crystal	symmetry	case	method	remark	conduction band minimum below the vacuum level [eV]	experimental value
ordered Sn0.5Ge0.5O2	Cmmm	(010) surface plane, 13.1 Å thick	RPBE	-	6.22	-
CaMg2Sb2	P-3m1	(0001) surface, 14.9 Å film	PBEsol	-	2.80	-
BiSbSe2Te	-	2D slab	HSE06@PBE	-	4.38	-
ordered Sc0.8In0.2N	I4/m	(001) surface plane, 4.5 Å thick	PBEsol	-	2.52	-
Mg3STe2	P3m1	(11-20) surface, 4.4 Å film	HSE06@PBE	-	2.83	-
InGaAlP3	Cm	(010) surface plane, 4.0 Å thick	LAK	-	3.54	-
beta-TaNO	P21/c	(001) surface plane, 7.6 Å thick	PBE	-	4.99	-
In2GaSe2S	-	2D slab	PBE+D3	doubtful	4.22	-
Ta2O5	Pmmn	(010) surface plane, 19.5 Å thick	r2SCAN	-	4.42	Ta2O5 (phase not stated): electron affinity 3.2 eV
wurtzite InP	P63mc	(10-10) surface plane, 3.6 Å thick	PBEsol	-	3.49	InP (zinc blende, F-43m): electron affinity 4.38 eV (300 K)
β-Li2SO4	P21/c	(100) surface plane, 8.1 Å thick	LDA	-	1.67	-
c-Si	-	(111) surface plane, H-terminated 9.4 Å slab	r2SCAN	-	3.64	-
LaZnSbO	-	(100) film, about 8 Å thick (on the ordered crystal's own axes), with P for the outermost Sb	WC	-	2.19	-
ordered In0.5Al0.5Sb	R3m	(11-20) surface plane, 9.0 Å thick	r2SCAN	-	3.97	-
rock-salt NaCl	-	(110) surface plane, 7.9 Å thick	revPBE	-	1.71	NaCl (Fm-3m): electron affinity 0.8 eV (published photoelectric threshold minus luminescence-excitation gap)
GaAlO3	-	(100) film, about 12 Å thick (on the ordered crystal's own axes), with In for the outermost Al	BLYP	-	4.16	-
Mg2HgZnO4	Amm2	(010) surface plane, 15.9 Å thick	r2SCAN	-	5.04	-
LiBGeO4	I-4	(100) surface plane, 6.8 Å thick	HSE06	-	2.67	-
CdHgSTe	R3m	(11-20) surface plane, 4.5 Å thick	PBE	-	3.97	-
alpha-cristobalite GeO2	P41212	(100) surface plane, 10.0 Å thick	PBE0@PBE	-	4.20	-
xenotime YPO4	I41/amd	(110) surface plane, 9.7 Å thick	r²SCAN+rVV10	-	2.28	-
WSe2	-	2D slab	r2SCAN	-	3.68	-
Te2Se	C2	(100) surface plane, 14.4 Å thick	HSE03	-	4.11	-
CaLiAs	P-62m	(10-10) surface plane, 6.2 Å thick	PBE	-	2.56	-